DFT results

Crystal; Space group; System; Functional; Remark; Volume [Å³ per atom]; lab value
Hf2NbTa3C6; P3m1, trigonal; -; PET-OMAD-S (machine-learned potential); -; 11; -
Cu3NbMg2; P4/mmm, tetragonal; -; DFT-r2SCAN; -; 15; -
iridium; -; -; DFT (LDA); -; 14; volume = 14.15 Å³/atom (diffraction)
GaHg3Sr; I4mm, tetragonal; ε_[100] = -1.5%, uniaxial; DFT-PBEsol; -; 24; -
Al2TaHf; Cmmm, orthorhombic; -; BEEF-vdW; -; 18; -
Ag4PtPd3; C222, orthorhombic; -; PET-MAD-S 1.6 (machine-learned potential); -; 16; -
In2SSe2; Imm2, orthorhombic; -; PET-OMAD-S (machine-learned potential); -; 28; -
antiperovskite ZnNi3C; -; -; DFT-r2SCAN; -; 10; -
GaTlLi2Te4; I-4, tetragonal; ε_[001] = -2%, uniaxial; PBEsol+D3; -; 30; -
KSe8; I-4m2, tetragonal; -; SevenNet-0 (machine-learned potential); -; 36; -
AlPtW6; Pm-3, cubic; -; HSE12s; -; 15; -
gamma-Rh2SrAs2; -; -; DFT-r2SCAN; -; 20; -
Ir4Cu3; R3; at 10 GPa; DFT-PBEsol; -; 13; -
Pd3Zr2Si; R-3m, rhombohedral; -; DFT-r2SCAN; -; 17; -
InAsS4; I-4, tetragonal; -; PET-OMAD-S+D3(BJ) (machine-learned potential); doubtful: it relaxed to a cell whose proportions differ from the given one's by over 8%; 23; -
Ge5SSe2Te2; R3m, rhombohedral; (0001) biaxial strain, ε = +1%; DFT-HSE06; -; 25; -